Computed values

Pb3CdS4 in Imma; HSE; calculated electronic band gap 1.3 eV
C3 Cr1 Nb4 Ta1 in Cm; HSE; calculated electronic band gap 0.0 eV
WCo4NiSi9 in R3m, -3.6% uniaxial strain along [1-100], other dimensions held; HSE; calculated electronic band gap 0.0 eV
Cd5 S4 Se1 in I4/m, ε = +2% along [001], all other strain components zero; GGA-PBEsol; calculated electronic band gap 0.0 eV
Se2 Ti1 in C2/m; HSE; calculated electronic band gap 0.7 eV; vs experimental value: Se2 Ti1 (1T, normal state (1x1x1), P-3m1): band gap = 0.07 eV (300 K, earlier equilibrium experiments)
Pt3 Se10 Sn1 Zr1 in P3m1, +1.6% (0001) biaxial strain, out-of-plane dimension fixed; r2SCAN+rVV10+SOC; calculated electronic band gap 0.0 eV
S4 Se2 Sn2 Zr1 in Cm; CAM-B3LYP; calculated electronic band gap 3.8 eV
Ba1 Pb2 Rb2 Te4 in C2/m, cell parameters taken from Cs2BaPb2Te4; HSE; calculated electronic band gap 1.4 eV
4H-SnS2 in P63mc, +2% uniaxial strain along [11-20]; DD-r2SCANH; calculated electronic band gap 2.3 eV; vs experimental value: unstrained SnS2 (4-layer polytype, P63mc): band gap = 2.22 eV (optical absorption)
Ag2 S3 in Immm; HSE; calculated electronic band gap 0.0 eV
Fr1 Nb1 Rb2 Te4 in I-42m; DSH; calculated electronic band gap 2.6 eV
Fe4 Ge4 Sr1 Zr1 in C2/m, ferromagnetic; SCAN; calculated electronic band gap 0.0 eV
C6H7NO3 in P2_1/m, P = 3 GPa; HSE03; calculated electronic band gap 3.7 eV
As1 Ga1 Ni5 in P4/mmm, cell parameters taken from Ni5MgAs; HSE; calculated electronic band gap 0.0 eV
Cl2 Hg1 in Pnma, +4.5% equibiaxial strain in (100); rev-vdW-DF2; calculated electronic band gap 2.8 eV; vs experimental value: unstrained Cl2 Hg1 (Pnma): band gap = 4.4 eV
In3 Pd2 in P-3m1, -3% (10-10) biaxial strain, out-of-plane dimension fixed; vdW-DF2; calculated electronic band gap 0.0 eV
pyrochlore Bi2Ir2O7, +1.5% equibiaxial strain in (111); AM05; calculated electronic band gap 0.0 eV; vs experimental value: unstrained Bi2Ir2O7 (Fd-3m): band gap = 0 eV (a metal, no gap)
HfZrPd6 in P4/mmm; HSE03; calculated electronic band gap 0.0 eV
As4 Be1 Cu1 Sn2 in I-4; GGA-PBEsol; calculated electronic band gap 0.0 eV
La2 O7 Zr2 in Fd-3m, +2% equibiaxial strain in (001); HISS; calculated electronic band gap 6.3 eV
Bi3 Se1 Te5 Tl3 in Cm; HSE; calculated electronic band gap 0.9 eV
bromoform (CHBr3) in P63, at 4 GPa; LDA; calculated electronic band gap 2.9 eV
Mo1 Ni2 W1 in P4/mmm; LDA; calculated electronic band gap 0.0 eV
Al1 Li2 in Cmcm; LDA+SOC; calculated electronic band gap 0.0 eV